Computed values

Sc2NCl (P63/mmc) | r2SCAN | mean surface energy of the equilibrium shape 0.87 J/m² | share of the equilibrium shape on its main form of face 34 % | flatness of the equilibrium shape 2.37 | elongation of the equilibrium shape 1 | sphericity of the equilibrium shape 0.84 | formation energy of a 5 nm particle -1.755 eV per atom
KBaLuH6 (P-6m2) | HSE06 | calculated least direct gap 4.25 eV
orthorhombic copper germanate (Pmma) | r²SCAN+U+rVV10 | volume 12 Å³ per atom; vs experiment: volume = 11.95 Å³/atom (diffraction)
Nb9O21(PO4) (C2) | r2SCAN | density 4.48 g/cm³ | energy above competing phases -8 meV/atom | cohesive energy 6.64 eV/atom
full-Heusler Co2HfSi | r2SCAN | volume 13 Å³ per atom
cubic Ba2U2O7 (Fd-3m) | r2SCAN | formation energy -3.5 eV per atom; vs experiment: Ba2U2O7 (phase not stated): formation enthalpy = -3740 kJ/mol (298.15 K, solution calorimetry)
tetragonal Ti2ReBe (P4/mmm), (001) surface plane | r2SCAN | surface energy 2.2 J/m²
trigonal PtAuTiTe6 (P312) | r²SCAN+D4 | magnetic moment 0.0 μB per atom